First-principles data

Ca2MnTiO6 (P2_1/c, no. 14) / HSE / computed band-gap energy: 2.49 eV
BaAc2O4 (I-42d, no. 122) / r²SCAN / computed band-gap energy: 4.07 eV
CdPt3O6 (Cmmm) / DD-RSH-CAM with spin-orbit coupling / computed band-gap energy: 1.16 eV
Li2Sr2Mg2SiTeSe2 (P-3m1) / DD-r²SCANH with spin-orbit coupling / computed band-gap energy: 1.48 eV
Hf2Cd2N (P-3m1) / r²SCAN / computed band-gap energy: 0.00 eV
MgRhSn2 (Pnma, no. 62) / r²SCAN / computed band-gap energy: 0.00 eV
La2Y68Hf3Mo11O144 (P-1, no. 2) / HSE / computed band-gap energy: 3.59 eV
CrTaO4 (P-421m) / r²SCAN / computed band-gap energy: 1.72 eV; vs experimental value: CrTaO4 (alloy, P42/mnm): band gap = 2.82 eV (UV-vis diffuse reflectance)
fergusonite yttrium tantalate (C2/c, no. 15) / evGW0 / computed band-gap energy: 6.62 eV; vs experimental value: optical gap = 5.0 eV (single crystal, absorption edge from Tauc plots of polarized transmittance)
Bi2O3 (bismuth trioxide) (I2_13, no. 199), no spin / HSE / computed band-gap energy: 3.25 eV; vs experimental value: Bi2O3 (phase not stated): band gap = 2.8 eV (n-type)
Ba2HfSnO6 (Fm-3m, no. 225) / HSE / computed band-gap energy: 5.96 eV
ZrNi5 (P6_3mc, no. 186) / r²SCAN / computed band-gap energy: 0.00 eV; vs experimental value: ZrNi5 (AuBe5 type, F-43m): band gap = 0 eV (a metal, no gap)